With BLYP, we obtain for cubic aluminium arsenide a highest phonon at Γ with LO-TO splitting of 370 cm⁻¹ and a LO phonon at Γ of 370 cm⁻¹. Measurements on AlAs (F-43m) find a zone-centre LO phonon of 50 meV (approximate value).
With LAK, we obtain for Zr2SnC MAX phase in P63/mmc a volume of 18.7 Å³/atom.
With optB88-vdW, we obtain for tantalum(III) chloride (TaCl3) in C2/m a net magnetic moment of 0.00 μB/atom.
Calculations on Bi3O4Cl in C2/c with rev-vdW-DF2 yield a lattice constant a of 19.323 Å, a lattice constant b of 5.703 Å, a lattice constant c of 5.713 Å and a cell angle β of 106.96 degrees.
Calculations on C54-titanium disilicide with MACE-MPA-0 (a learned potential that was trained on PBE), at its own relaxed structure and not DFT's yield a formation energy of -0.56 eV/atom. When it is measured, the formation enthalpy is -170 kJ/mol (give or take 0.029, by high-temperature calorimetry).
Calculations on chalcopyrite AgFeSe2 in I-42d with HSE06 (remark: in its own antiferromagnetic order) yield a net magnetic moment of 0.00 μB/atom.
Calculations on RbBiGeS4 in P21/c with revTPSS yield a formation energy of -0.70 eV/atom.
With r²SCAN, we obtain for NiO in Fm-3m a volume of 9.0 Å³/atom. As measured, it has a volume of 9.08 Å³/atom (diffraction).
With r²SCAN+rVV10, we obtain for 2H-stannic sulfide a static dielectric constant of 13.1. Experiment gives SnS2 (P-3m1) a static permittivity of 6.2 (along c).
Calculations on vanadium oxymonochloride (VOCl) in Pmmn with HSE06 yield a spin moment of V of 1.52 μB. In experiments on VOCl (Pmmn), the ordered moment is 1.48 μB (orthorhombic, for V, 4 K).
Calculations on Ba6Ge25 (barium germanide) in P4132 with r²SCAN yield a cohesive energy of 3.85 eV per atom.
Calculations on Ir3Ge7-type trimolybdenum heptaantimonide with MS2 yield a spin moment of Mo of 0.00 μB.
Calculations on Zr5Pb3 in P63/mcm with vdW-DF3-opt2 yield a formation energy of -0.28 eV/atom. Measurements on it find a formation enthalpy of -404.8 kJ/mol (high-temperature direct synthesis calorimetry).
With r²SCAN0, we obtain for K2Sn2S5 (potassium tin sulfide) in C2/c a formation energy of -0.93 eV/atom.
With BEEF-vdW, we obtain for pentatitanium trisilicide (Ti5Si3) in P63/mcm a volume of 15.4 Å³/atom. Experiment gives it a volume of 15.57 Å³/atom (diffraction).
Calculations on orthorhombic plumbous chloride with AM05 yield a lattice constant a of 7.685 Å, a lattice constant b of 4.516 Å and a lattice constant c of 9.323 Å. In experiments on it, a = 7.608, b = 4.525, c = 9.03 Å (diffraction, on the paper's own axes).
With AM05, we obtain for Ba2BiInS5 in Cmc21 a lattice constant a of 4.152 Å, a lattice constant b of 18.356 Å and a lattice constant c of 12.750 Å. Experiment gives Ba2BiInS5 (Cmc21) a = 4.253, b = 18.252, c = 12.685 Å (293 K, diffraction, on the paper's own axes).
Calculations on gold monoselenide (AuSe) in C2/m with SCAN yield a formation energy of -0.17 eV/atom. Experiment gives AuSe (C2/m) a formation enthalpy of -9.008 kJ/mol.
With HSE06+D3, we obtain for hcp Cd in P63/mmc a Debye temperature of 239 K. When it is measured, the Debye temperature is 164 K (calorimetric, from heat capacity at moderate temperatures).
Calculations on alpha-MoSi2 in I4/mmm with MS2 yield a lattice constant a of 3.194 Å and a lattice constant c of 7.840 Å. As measured, MoSi2 (I4/mmm) has a = 3.203, c = 7.887 Å (MoSi2 type).
With revPBE+D3, we obtain for ZnB12O14(OH)10 in P21/c a calculated band gap of 6.08 eV.
With PBE, we obtain for CaCu5-type lanthanum pentanickel a lattice constant a of 5.002 Å and a lattice constant c of 3.983 Å. Experiment gives LaNi5 (P6/mmm) a = 5.017, c = 3.986 Å (polycrystal).
Calculations on nickel(II) chromite (NiCr2O4) in Fd-3m with r²SCANh yield a calculated band gap of 2.84 eV. Experiment gives NiCr2O4 (Fd-3m) an optical gap of 1.8 eV (spinel, ceramic, 298 K, direct-transition plot, UV-Vis absorption).
Calculations on rock salt rubidium bromide in Fm-3m with PBE0 yield a calculated least direct gap of 6.11 eV. Experimentally, it has a band gap of 7.4 eV (rocksalt).